DFT results

crystal	space group	case	theory	remark	result	lab value
W3MoRu2	Amm2	-	DFT-PBE	doubtful: it includes the strain energy of another functional's geometry	energy of mixing from WMo and WRu in the Amm2 structure 120.9 meV/atom	-
B2 CoFe	Pm-3m	(110) surface, 9.9 Å film	DFT-PBEsol	doubtful	spin polarisation near the Fermi level -55.62 %	-
rock-salt ZnO	Fm-3m	(001) surface, 10.8 Å film	PBE+D3(BJ)	-	computed band gap 0.66 eV	bulk ZnO (hexagonal): band gap 3.3 eV (4 K, direct)
TaMoSe4	-	neutral Se vacancy (next to 2 Mo and 1 Ta) in a sheet, 36-atom cell	DFT-PBE	doubtful	density of states within about 0.4 eV of the Fermi level 0.439 states/eV per atom	-
FeCoAs2	Pmn21	(010)-oriented surface, 10.4 Å thick layer	DFT-PBEsol	doubtful	surface energy 2.48 J/m2	-
beta-WSi2	-	-	DFT-PBEsol	-	lattice constant a 4.582 Å; lattice constant c 6.611 Å; density 9.946 g/cm³; mean distance to the nearest neighbour 2.564 Å; shortest distance between two atoms 2.559 Å	a = 4.614, c = 6.414 Å (hexagonal), density 10.12 g/cm³ (CrSi2 type (C40), X-ray density)
AlIn3	Pm-3m	-	DFT-PBE	-	volume 25.0 Å³/atom	-
zinc-blende GaAs	F-43m	-	GFN1-xTB (tight binding)	-	longitudinal speed of sound in a polycrystal 4.297 km/s; transverse speed of sound in a polycrystal 2.313 km/s; elastic Debye temperature 266.1 K	longitudinal speed of sound 5.2 km/s (293 K), transverse speed of sound 3.35 km/s (300 K), Debye temperature 363 K (single crystal, 300 K, calorimetric)
ZrTiNbN3	Imm2	-	DFT-PBEsol	-	formation energy -1.69 eV/atom	-
In5GaN6	P3m1	neutral N vacancy (site 3 of 6), 36-atom cell, from the pure elements	DFT-PBE	-	formation energy 1.27 eV	-
zinc-blende CdTe	F-43m	-	vdW-DF-C09	-	volume 34.5 Å³/atom	volume 34.01 Å³/atom (diffraction)
hcp Cu	P63/mmc	(0001) surface, 10.3 Å film	DFT-PBEsol	-	surface energy 1.67 J/m2	Cu (Fm-3m): mean surface energy 1.78 J/m²
PtNiAl2	I4/mmm	(100)-oriented surface, 6.2 Å thick layer	DFT-r2SCAN	-	density of states within about 0.2 eV of the Fermi level 0.395 states/eV per atom	-
cubic GaP	-	neutral vacancy on the Ga sublattice, 32-atom cell, Ga-rich growth conditions	DFT-PBE	-	formation energy 4.35 eV	-
Al2GaB3N3P3	P31m	-	revPBE+D3(BJ)	-	computed widest gap near the Fermi level 0.213 eV; computed gap between filled and empty levels 0.213 eV	-
HfNbGe4	F222	-	DFT-PBE	-	density of states within about 0.4 eV of the Fermi level 0.320 states/eV per atom	-
LaScNb2O8	I-4	neutral vacancy on the O sublattice (site 2 of 2), 24-atom supercell, referenced to the pure elements	DFT-PBEsol	doubtful: it includes the strain energy of another functional's geometry	formation energy 5.55 eV	-
cubic LuH2	-	-	DFT-PBEsol	-	density of states within about 0.2 eV of the Fermi level 0.196 states/eV per atom; mean Fermi velocity 7.111 10⁵ m/s	-
Te5Se	P2	(100)-oriented surface, 11.6 Å thick layer	HSE06@PBE	-	computed band gap 0.68 eV	-
ZrSn3S8	R-3m	As atom occupying a S lattice site (next to 3 Sn), 1 of 16 replaced	SevenNet-0 (machine-learned potential)	-	substitution energy 0.97 eV	-
Ru	Fm-3m	neutral single vacancy, 27-atom supercell, referenced to the pure elements	GFN1-xTB (tight binding)	-	formation energy 0.67 eV	-
Li2CdGeSe4	I-42m	In atom occupying a Cd lattice site, 1 of 5 replaced	PET-OMAD-S (machine-learned potential)	-	substitution energy 0.10 eV	-
BeGeAs2	R3m	-	RPBE	doubtful	lowest optical phonon at the zone centre (negative if imaginary) 76.04 cm⁻¹	-
Mg3P2	P-3m1	-	HSEsol	-	computed band gap 1.78 eV	Mg3P2 (Ia-3): band gap 1.6 eV (approximate value)